First-principles data

Within PBEsol+DMFT, MnAgIn2Te4 (#121) is found to have a largest long-lived d-shell local moment in the paramagnetic state of 4.093 μ_B and a largest instantaneous d-electron local moment of 4.147 μ_B.
BaIrSbO6 (#149) was studied in r2SCAN meta-GGA, where its cell parameter a equals 5.304 Å, its cell parameter along the c axis equals 5.760 Å, its ρ_calc equals 6.476 g/cm3, its ⟨d_NN⟩ equals 2.054 Å and its shortest interatomic distance equals 1.969 Å.
A neutral Co vacancy in Rh7Co (Fm-3m) (32-atom cell) was studied in r2SCAN meta-GGA (remark: not the ground state; doubtful), where its net spin magnetisation per cell equals 14.14 μ_B.
The neutral Ag vacancy (Vac_Ag) in SrAgVO4 (#11) (periodic cell with 28 atoms) was studied in GGA-PBEsol, where its net spin magnetisation per cell equals 0.999 μ_B and its largest on-site spin moment equals 0.172 μ_B.
The (100) surface of NbPd2 (#139) (10.0 Å thick) was studied in GGA-PBEsol, where its surface energy per unit area equals 2.63 J m-2.
K2CdO2 (#60) was studied in PET-OMat-S (machine-learned potential), where its volume equals 20.1 Å³/atom. Experimentally, it has a volume of 19.20 Å³/atom (diffraction).
Within r2SCAN meta-GGA, a Mg substitutional on Rh (Mg_Rh) in L12 TiRh3 (1 in every 24 substituted) is found to have a density of states within about 0.4 eV of the Fermi energy of 0.834 states/eV per atom.
Within GGA-PBEsol, the (100) surface of TiPd3 (#139) (7.7 Å thick) is found to have a density of states within about 0.2 eV of the Fermi energy of 0.624 states/eV per atom.
Within DFT-LDA, VCr8 (#139) is found to have a density of states within about 0.2 eV of the Fermi energy of 0.599 states/eV per atom.
The neutral In vacancy (V_In) (site 4 of 6) in In3NP2 (#8) (36-atom cell, chemical potentials of the pure elements) was studied in SevenNet-0 (machine-learned potential), where its defect formation energy equals 1.21 eV.
Within r2SCAN meta-GGA, the (311) surface of IrSn2 (#225) (3.8 Å thick) is found to have a surface energy per unit area of 1.10 J m-2.
Ir2CoNiRh2Al8 (#44) was studied in r2SCAN meta-GGA, where its ρ_calc equals 7.728 g/cm3, its ⟨d_NN⟩ equals 2.509 Å, its cell parameter a equals 5.692 Å, its unit-cell edge length b equals 8.319 Å, its cell parameter along the c axis equals 8.383 Å and its avg. distance from Co to its 12 NNs equals 2.624 Å.
Within GGA-PBEsol, S substituting for N (site 2 of 3) in YScInN3 (Imm2) (1 in 15) is found to have a cell parameter a of 3.341 Å, a unit-cell edge length b of 4.728 Å, a cell parameter along the c axis of 9.964 Å, an average distance from the impurity site to the 6 nearest atoms of 2.550 Å and a relative change in volume per atom of 3.121 %.
In2AlTe4 (#121) was studied in GGA-PBEsol, where its density of states within about 0.4 eV of the Fermi energy equals 0.287 states/eV per atom.
Within r2SCAN meta-GGA, the (11-20) surface of NaYTl2Cl6 (#148) (7.5 Å thick) is found to have a surface energy per unit area of 0.28 J m-2.
The (11-20) surface of HfTe (#187) (5.5 Å thick) was studied in r2SCAN+SOC, where its density of states within about 0.2 eV of the Fermi energy equals 0.685 states/eV per atom.